First-principles data

| Compound | Symmetry | Functional | Remark | Result | lab value |
|---|---|---|---|---|---|
| In3AuO6 | C2/m, monoclinic | hybrid DFT (HSE06) | - | calculated least direct gap 2.66 eV; calculated band gap with spin-orbit coupling 2.43 eV; density 8.23 g/cm³; energy above competing phases 19 meV/atom | - |
| Ru2SrO6 | P-31m, trigonal | hybrid DFT (HSE06) | - | calculated least direct gap 2.48 eV; calculated band gap with spin-orbit coupling 2.32 eV | band gap = 0.4 eV (single crystal, 10 K, Ru L3 RIXS) |
| GaBa3N3 | P6_3/m, hexagonal | hybrid DFT (HSE06) | - | calculated least direct gap 1.28 eV | - |
| ZrSn(BO3)2 | R-3 | hybrid DFT (HSE06) | - | calculated least direct gap 4.65 eV; calculated band gap with spin-orbit coupling 4.54 eV | - |
| wurtzite-stannite copper cadmium germanium sulfide | Pmn2_1, orthorhombic | hybrid DFT (HSE06) | - | calculated least direct gap 1.68 eV | band gap = 2.05 eV (orthorhombic wurtzite-like, quoted from earlier experiment) |
| Mg4Se3S | R3m | hybrid DFT (HSE06) | - | calculated least direct gap 3.65 eV | - |
| SnS2 (tin disulfide) | Fd-3m, cubic | hybrid DFT (HSE06) | - | calculated least direct gap 2.20 eV; calculated band gap with spin-orbit coupling 2.07 eV | SnS2 (P-3m1): smallest direct gap = 2.88 eV (optical measurement), band gap = 2.28 eV (single crystal, XPS and inverse photoemission) |
| Na6ZnO4 | P63mc | hybrid DFT (HSE06) | - | calculated least direct gap 3.15 eV; density 3.09 g/cm³; energy above competing phases 0 meV/atom | - |
| LaKSe2 | R-3m, rhombohedral | DFT (r2SCAN) | - | calculated least direct gap 3.00 eV | - |
| BaTi4O9 (barium tetratitanate) | Pmmn, orthorhombic | r²SCANh | - | calculated least direct gap 4.41 eV; calculated band gap with spin-orbit coupling 4.15 eV; density 4.54 g/cm³; energy above competing phases 8 meV/atom | band gap = 3.7 eV, density = 4.55 g/cm³ (298 K) |
| AgGeSiP3 | Cm, monoclinic | hybrid DFT (HSE06) | - | calculated least direct gap 0.39 eV | - |
| AsSe2 | C2, monoclinic | r²SCANh | - | calculated least direct gap 2.28 eV; calculated band gap with spin-orbit coupling 2.01 eV; density 4.41 g/cm³; energy above competing phases 14 meV/atom | - |
| IrSbTe | P2_13, cubic | hybrid DFT (HSE06) | - | calculated least direct gap 1.61 eV; calculated band gap with spin-orbit coupling 1.22 eV | - |
| PbCa6O8 | Fm-3m, cubic | hybrid DFT (HSE06) | - | calculated least direct gap 3.45 eV; calculated band gap with spin-orbit coupling 3.36 eV | - |
| pyrochlore Pt2Nd2O7 | - | hybrid DFT (HSE06) | 4f levels left out | calculated least direct gap 3.14 eV | - |
| Cd3Mg2Se5 | I-4m2, tetragonal | hybrid DFT (HSE06) | - | calculated least direct gap 2.19 eV; density 4.64 g/cm³; energy above competing phases 4 meV/atom | - |